DFT results

PBEsol run on rhombohedral ZnPbSe2 [R3m] finished: directional harmonic mean hole mass ⟨1/mh*⟩⁻¹ = 0.453 m_e
PET-OMat-S+D3(BJ) (machine-learned potential) run on cubic BaSe (barium selenide) [Fm-3m], on the lattice of BaS finished: B0 = 57 GPa; vs experimental value: unstrained BaSe (Fm-3m): bulk modulus = 41.5 GPa
PBEsol run on orthorhombic Ni9Pt2Pd [Cmmm] finished: net magnetic moment μ = 0.6 μB per atom
PBE run on rhombohedral Bi2NdLa [R-3m], +3% biaxial strain in the (0001) plane finished: electronic DOS in a window of about ±0.2 eV centered on the Fermi energy = 1.540 states/eV per atom, mean carrier speed at the Fermi energy = 1.142 10⁵ m/s, electron spin polarization in an energy window around EF = 83.59 %, largest local magnetic moment (spin contribution) = 3.127 Bohr magnetons, strain energy Es = 14.12 meV atom⁻¹, average in-plane normal stress (+ tensile, − compressive) = 1.430 GPa
PBEsol run on cubic GaAuScY [P-43m], -0.8% biaxial strain in the (001) plane finished: crystallographic density Dx = 8.144 g/cc, mean nearest-neighbor separation = 2.948 Å, shortest bond length from Au to its first coordination sphere = 2.933 Å, maximum first-shell Au–neighbour separation r_max = 3.026 Å, out-of-plane strain normal to (001) = 1.246 %
PBE run on tetragonal Zr3Hf2CN4 [I4mm] finished: atomic volume = 12 A^3/atom
LDA run on tetragonal CdTeMoO6 [P-421m], +2% biaxial strain in the (001) plane, other dimensions held finished: theoretical electronic band gap = 2.9 eV; vs experimental value: unstrained CdTeMoO6 (tetragonal, P-421m): band gap = 3.59 eV
GFN1-xTB (tight binding) run on Pb6Sn2Se3Te5 [Amm2], +0.5% biaxial strain in the (001) plane finished: strain energy Es = 1.274 meV atom⁻¹, average in-plane normal stress (+ tensile, − compressive) = 1.470 GPa
PBE run on hexagonal Co9Fe [P-6m2], at 3 GPa finished: net magnetic moment μ = 1.6 μB per atom
PBEsol run on orthorhombic TiTa5C3N3 [Imm2] finished: theoretical electronic band gap = 0.0 eV
PBE+U run on monoclinic NaGeVO5 [C2/c] finished: atomic volume = 12 A^3/atom
PBEsol run on rhombohedral Al5InN6 [R3] finished: atomic volume = 11 A^3/atom
r2SCAN run on monoclinic VTi2NbO8 [Cm] finished: ⟨d⟩ from the Nb site to its 6 NNs = 1.998 Å
CHGNet 0.3.0 (machine-learned potential) run on hexagonal SrKCO3F [P-6m2], +1.5% uniaxial strain along [0001] finished: strain energy Es = 0.846 meV atom⁻¹, σ (uniaxial, tension positive) = 1.080 GPa
PBE run on ReSeTe [P-6m2], on the lattice of WSeTe finished: net magnetic moment μ = 0.1 μB per atom
PET-OMAD-S (machine-learned potential) run on tetragonal Al2CuNi [P4/mmm] finished: atomic volume = 12 A^3/atom
PBE run on cubic NiRbCsF6 [F-43m] finished: atomic volume = 20 A^3/atom
PBE0 run on monoclinic ZnV2O6 (zinc metavanadate) [C2], +1.6% biaxial strain in the (001) plane (remark: doubtful: this method may have relaxed the cell to another structure than the given one) finished: theoretical minimum direct band gap = 4.842 eV; vs experimental value: unstrained ZnV2O6 (C2/m): smallest direct gap = 2.6 eV (powder, diffuse reflectance)
LDA run on orthorhombic Cu2CoSnSe4 (copper cobalt tin selenide) [Fmm2], +1.5% shear strain between [100] and [010] finished: mean nearest-neighbor separation = 2.329 Å, shortest bond length from Cu to its first coordination sphere = 2.351 Å, maximum first-shell Cu–neighbour separation r_max = 2.354 Å
PBEsol run on rhombohedral Pt2CsSe3 [R-3m], at 2 GPa finished: atomic volume = 26 A^3/atom
PBE run on tetragonal PbCsBr2Cl [P4/mmm], -0.8% biaxial strain in the (100) plane finished: theoretical electronic band gap = 1.6 eV; vs experimental value: unstrained PbCsBr2Cl (phase not stated): band gap = 2.57 eV (polycrystal)
AM05 run on zinc blende iron mononitride, +0.5% biaxial strain in the (001) plane finished: theoretical electronic band gap = 0.0 eV
PBEsol run on rhombohedral PbMnO3 [R3c] (remark: not the ground state) finished: crystallographic density Dx = 9.181 g/cc, mean nearest-neighbor separation = 2.026 Å, a = 5.434 Å, length of lattice vector c = 13.16 Å, ⟨d⟩ from the Pb site to its 6 NNs = 2.568 Å
PBE+D3(BJ) run on rock salt tin arsenide [Fm-3m], at 4 GPa finished: atomic volume = 22 A^3/atom
LDA run on trigonal Ca2BaSb2 [P-3m1] finished: theoretical electronic band gap = 1.0 eV
PBEsol run on half-Heusler BiNiSc [F-43m] finished: lowest optical-branch frequency at the BZ center (negative for an imaginary mode) = 180.8 cm-1
r2SCAN run on monoclinic Cu5Ni [C2/m], +2% biaxial strain in the (001) plane, other dimensions held finished: theoretical electronic band gap = 0.0 eV
PBE+D3(BJ) run on rhombohedral AlB5N6 [R32] finished: atomic volume = 10 A^3/atom
PET-MAD-S 1.6 (machine-learned potential) run on Bi2Se3 (bismuth(III) selenide), two-dimensional crystal, +1% biaxial strain in its plane finished: strain energy Es = 1.379 meV atom⁻¹, mean in-plane 2D stress (positive = tensile) = 0.717 N/m
PBE run on cubic SrSnO3 [Pm-3m] finished: isotropic Poisson ratio (VRH) = 0.243, longitudinal sound velocity vl (polycrystalline) = 6.558 km/s, transverse acoustic velocity vT in polycrystalline form = 3.819 km/s, θD from elastic constants = 525.9 K
PBEsol run on tetragonal TiO2 (titanium dioxide) [P42/nmc], on the lattice of ZrO2 finished: electron effective mass m* = 0.71 m_e; vs experimental value: unstrained TiO2 (anatase, I41/amd): electron mass = 1 m_e (smallest effective mass, slightly oxygen-deficient)
LDA run on Ta [Im-3m] finished: electronic DOS in a window of about ±0.2 eV centered on the Fermi energy = 1.263 states/eV per atom, mean carrier speed at the Fermi energy = 6.406 10⁵ m/s